Computed values

[r²SCAN+U] Ba2FeCrO8 (P21/m): formation energy = -2.11 eV/atom
[r2SCAN] MgB2H2F6 (#148): formation energy = -2.53 eV/atom
[r²SCAN+rVV10] ZrTeI (#31): formation energy = -1.02 eV/atom
[r²SCAN+rVV10] TaTl2OF5 (#8): formation energy = -2.81 eV/atom
[r2SCAN] SnAu2Sc (#225): formation energy = -0.57 eV/atom
[r²SCAN+rVV10] ReTaO6 (#148): formation energy = -2.27 eV/atom
[r²SCAN+rVV10] BiRhTe (P21/c): formation energy = -0.42 eV/atom
[r²SCAN+rVV10] RuCa2Si (#129): formation energy = -0.51 eV/atom
[r2SCAN] ScMn4Al8 (I4/mmm): formation energy = -0.34 eV/atom
[r2SCAN] Ba2Si (#62): formation energy = -0.45 eV/atom; vs expt.: formation enthalpy = -107 kJ/mol (powder, Knudsen effusion vapour pressures)
[r2SCAN] ULaO4 (#166): formation energy = -3.75 eV/atom
[r²SCAN+rVV10] NaCaSb (F-43m): formation energy = -0.94 eV/atom
[r²SCAN+rVV10] Th7Se8 (Fm-3m): formation energy = -1.80 eV/atom
[r2SCAN] NiFeP (#189): formation energy = -0.38 eV/atom
[r2SCAN] SnAuSrBa (#216): formation energy = -0.69 eV/atom
[r2SCAN] NiY2BaO5 (#71): formation energy = -3.06 eV/atom
[r²SCAN+D4] CdSb2O4 (#11): formation energy = -1.41 eV/atom
[r2SCAN] Ir3P2 (#129): formation energy = -0.37 eV/atom
[r2SCAN] A15 Mo3Si (Pm-3n): formation energy = -0.33 eV/atom; vs expt.: formation enthalpy = -113 kJ/mol, or -0.293 eV/atom
[r²SCAN+rVV10] AcCaTeI3 (#11): formation energy = -1.84 eV/atom
[r²SCAN+rVV10] LiCs2SbCl6 (#225): formation energy = -1.86 eV/atom
[r2SCAN] Zn3K2S4 (#72): formation energy = -1.15 eV/atom
[r2SCAN] CuPd2Fe3Sb3 (#67): formation energy = -0.09 eV/atom
[r2SCAN] Hf6Ti5N12 (R-3m): formation energy = -1.78 eV/atom